Simulation summary

With PBE+D3(BJ), we obtain for trigonal Hf2ZrSe6 in No. 162 a computed VBM–CBM gap of 0.17 eV. As measured, the (001) surface of Cu (Fm-3m) has a work function of 4.59 eV (fcc, single crystal, (001) face). Calculations on the (001) surface plane of cubic Cu in No. 225 (7.3 Å film) with PBEsol+D3(BJ) yield an electron work function of 4.33 eV. Calculations on Zn substituting for In in InGaSSe in R3m (1 in 7) with MACE-MPA-0+D3(BJ) (machine-learned potential) yield a substitution energy of 0.02 eV. With DFT-PBEsol, we obtain for KCoO2 in Cmme a largest single-site spin moment (m_max) of 2.526 Bohr magnetons. With DFT-PBEsol, we obtain for the (110) surface plane of tetragonal ordered Mg0.6Zn0.4O in No. 139 (8.5 Å film) an electron affinity (EA) of 2.95 eV. Calculations on the (010) surface plane of orthorhombic WPtNi in No. 44 (3.8 Å film) with DFT-PBE yield an electron work function of 5.08 eV. Calculations on the (0001) surface plane of trigonal Ni2In3 in No. 164 (16.1 Å film) with DFT-PBE yield a density of states N(E) averaged over approximately E_F ± 0.2 eV of 0.412 states/eV per atom. Calculations on monoclinic Ba2Ti6O13 in No. 12 with DFT-r2SCAN (remark: doubtful) yield a density of states N(E) averaged over approximately E_F ± 0.4 eV of 0.271 states/eV per atom. Calculations on CuCdHf2O6 in R3 with DFT-PBEsol yield a formation energy of -2.40 eV/atom. Calculations on orthorhombic SrPtIn2 in No. 63 with DFT-PBE yield a formation energy of -0.67 eV/atom. In the lab, RuO2 (P42/mnm) shows a formation enthalpy of -305.1 kJ/mol, or -1.054 eV/atom (298 K, Kubaschewski thermochemical tables). Calculations on rutile RuO2 with DFT-PBEsol (remark: doubtful: it includes the strain energy of another functional's geometry) yield a formation energy of -1.13 eV/atom. With r2SCAN+SOC, we obtain for a Sn_Si center in ThCr2Si2-type YIr2Si2 (1 in 10) a density of states N(E) averaged over approximately E_F ± 0.4 eV of 0.301 states/eV per atom.